crystal; space group; system; method; remark; result; experiment
Cu₂Mg₂Ca₃P₄; P3̄m1; -; PBE0; -; "theoretical smallest direct gap 2.673 eV; median energy of the optical transitions 5.313 eV"; -
AlRuNbMg; F4̄3m; -; HSE06; -; theoretical smallest direct gap 1.683 eV; -
CuAsS; Pbcn; -; SOGGA11-X; -; theoretical smallest direct gap 2.912 eV; -
Mg2HgZnS4; Cm; on the lattice of Cd2HgZnS4; r²SCAN0; -; theoretical smallest direct gap 3.094 eV; -
Bi₄SSeTe₄; R3m; -; HSE06; -; theoretical smallest direct gap 0.495 eV; -
Al₂InScCu₄S₄Se₄; C2; +2% biaxial strain in the (100) plane; HSE06; -; theoretical smallest direct gap 2.043 eV; -
SnS (stannous sulfide); P2₁/m; -; HSE06; -; theoretical smallest direct gap 1.314 eV; SnS (orthorhombic layered, Pnma): smallest direct gap 1.33 eV (single crystal, 300 K, spectroscopic ellipsometry)
C₁₈H₁₄O₂Se₂; P1̄; +3% biaxial strain in the (001) plane, other dimensions held; r²SCAN50; -; theoretical smallest direct gap 4.110 eV; -
CH₃N₃O₂S; P1̄; -; r²SCAN+D3(BJ); -; theoretical smallest direct gap 4.636 eV; -
TlGaSSe; P63mc; -; HSE06+D3(BJ); -; theoretical smallest direct gap 0.856 eV; -
Zn4SiGe3O12; Cm; +1% biaxial strain in the (010) plane; HSE06; -; "theoretical smallest direct gap 4.777 eV; energy relative to the unstrained cell 0.210 meV/atom; mean in-plane stress, positive in tension 0.700 GPa"; -
Al₂SeSCl₂; Pm; -2.4% uniaxial strain along [010]; r²SCAN+D3(BJ); -; theoretical smallest direct gap 4.266 eV; -
RbTiPO5; Pna21; -; DD-r²SCANH; -; theoretical smallest direct gap 6.006 eV; optical gap 3.44 eV (along a, polarized transmission)
CS2; R-3c; at 1 GPa; GW (G₀W₀@r²SCAN); -; theoretical smallest direct gap 5.475 eV; -
ScInAl2N4; Cmmm; at 3 GPa; DD-r²SCANH; -; theoretical smallest direct gap 4.186 eV; -
SiSn; P-3m1; +2% uniaxial strain along [11-20]; SG4; doubtful: the gap is so narrow that the bands may be crossed or inverted; theoretical smallest direct gap 0.062 eV; -